crystal, symmetry, system, functional, atomic volume [Å³ per atom], observed
bismuth selenoiodide, No. 11, -, r²SCAN+D4, 36.5, "BiSeI (Pnma): volume = 32.34 Å³/atom (293 K, diffraction)"
NbAl2, No. 181, -, hybrid DFT (HSE06), 16.8, -
Rh4CoSi2, No. 166, -, DFT-PBEsol, 13.2, -
TiVPtS6, No. 8, (010) plane strained biaxially by -2%, BEEF-vdW, 20.0, -
C12H12Cl4N2Pt, No. 2, -, PET-OMat-S+D3(BJ) (machine-learned potential), 11.4, "volume = 11.68 Å³/atom (173 K, diffraction)"
Hf2CN, No. 12, P = 3 GPa, PET-OMat-S (machine-learned potential), 12.0, -
Ti2ZnGa, No. 123, -, rSCAN, 15.3, -
Zr3VN, C2/m, -, DFT (r2SCAN), 17.8, -
Pt4Cd3Al, No. 139, -, HSEsol, 15.9, -
Zr5Al2C3, No. 166, -, r²SCAN+D3(BJ)-ATM, 16.4, -
stannite Cu2ZnSiTe4, I-42m, -3% biaxial strain in the (110) plane, PET-OMat-S (machine-learned potential), 26.3, -
MoWCo4Ni2, No. 65, (010) plane strained biaxially by -1.2%, MACE-MPA-0 (machine-learned potential), 11.5, -
In3GaTe2Se2, No. 160, -, rev-vdW-DF2, 31.6, -
Ti4W5, I4/mmm, +3.6% uniaxial strain along [100], hybrid DFT (HSE06), 16.3, -
SiSeS, No. 115, -, rev-vdW-DF2, 22.6, -
HfTiO4, Pc, -, DFT-PBEsol, 10.7, -
PbHfS3, No. 221, -, r²SCAN50, 23.5, PbHfS3 (Pnma): volume = 23.40 Å³/atom (diffraction)
Mg6SnO8, No. 225, (001) plane strained biaxially by -0.75%, rigid-ion Morse (force field), 10.5, -
MnRhPdGa, No. 216, -, DFT-PBEsol, 13.8, -
Sr2Ir, No. 140, -, r²SCAN+D3(BJ)-ATM, 29.6, -
CaIrInSn, No. 36, P = 2 GPa, hybrid DFT (HSE06), 21.7, -
TaVSi2As2, No. 99, -, DFT-PBEsol, 14.9, -
Hf2ZrScNb4, Cm, -, DFT (r2SCAN), 20.4, -
Au3Hg4, No. 139, -, DFT (r2SCAN), 21.1, -